Calculated properties

[r²SCAN] orthorhombic SiS2 in #33, (001)-plane biaxial strain: +0.75%: atomic volume = 22.5 Å3/atom; vs experimental value: unstrained SiS2 (I-42d): volume 21.34 Å³/atom (diffraction)
[r²SCAN] tetragonal ordered Sr0.5Ca0.5O in #129, superlattice period 2 + 2: atomic volume = 15.7 Å3/atom
[GAM] rhombohedral Al5N2As3 in #160: atomic volume = 18.1 Å3/atom
[r²SCAN] monoclinic NiPdAg2O4 in #10: atomic volume = 12.5 Å3/atom
[MACE-MPA-0 (machine-learned potential)] tetragonal Ni4CuAl3 in #123: atomic volume = 11.8 Å3/atom
[PBEsol] tetragonal Pb2CuAuO4 in #123: atomic volume = 15.2 Å3/atom
[PBEsol] tetragonal MgSO4 in #82, uniaxial strain ε = +1% along [001]: atomic volume = 17.4 Å3/atom; vs experimental value: unstrained MgSO4 (Pnma): volume 11.35 Å³/atom (293 K, diffraction)
[r2SCAN+D4+SOC] monoclinic Te4Sb3AsSe2 in #8: atomic volume = 30.2 Å3/atom
[rVV10] hexagonal TiSn in #194: atomic volume = 22.9 Å3/atom
[MACE-MPA-0 (machine-learned potential)] tetragonal CsInS2 in #119: atomic volume = 30.9 Å3/atom
[PBEsol] tetragonal MoAgPt in #107: atomic volume = 15.5 Å3/atom
[PET-OMat-S (machine-learned potential)] rhombohedral FePtF6 in #148: atomic volume = 13.6 Å3/atom
[r²SCAN] cubic SrSi2 in #212: atomic volume = 23.3 Å3/atom; vs experimental value: volume 23.26 Å³/atom (diffraction)
[r²SCAN] tetragonal BeGaAlSe4 in #82, (001)-plane biaxial strain: +1.6%: atomic volume = 22.9 Å3/atom
[r2SCAN+D3(BJ)] orthorhombic PtH2Br2 in #65: atomic volume = 18.0 Å3/atom
[LDA] rhombohedral GeSi6C in #160: atomic volume = 17.8 Å3/atom
[r²SCAN] orthorhombic CaMoO4 in #63: atomic volume = 14.7 Å3/atom; vs experimental value: CaMoO4 (I41/a): volume 12.98 Å³/atom (diffraction)
[r2SCAN+D3(BJ)-ATM] B6NP5 in Pmm2: atomic volume = 10.6 Å3/atom
[MACE-MPA-0 (machine-learned potential)] tetragonal HfZr2SiO8 in #121, under 20 GPa: atomic volume = 10.2 Å3/atom
[r2SCAN+D3(BJ)] tetragonal ordered Mg0.8Zn0.2O in #87: atomic volume = 9.2 Å3/atom
[MACE-MPA-0 (machine-learned potential)] rhombohedral Pt3C in #167: atomic volume = 13.8 Å3/atom
[PET-OMat-S+D3(BJ) (machine-learned potential)] rhombohedral ZnSe in #160: atomic volume = 22.7 Å3/atom; vs experimental value: ZnSe (F-43m): volume 22.55 Å³/atom (diffraction)
[MACE-MPA-0+D3(BJ) (machine-learned potential)] GaAlNP in P3m1, +3% uniaxial strain along [0001]: atomic volume = 15.5 Å3/atom
[PBEsol] GaAl2P2Sb in I-4m2: atomic volume = 23.0 Å3/atom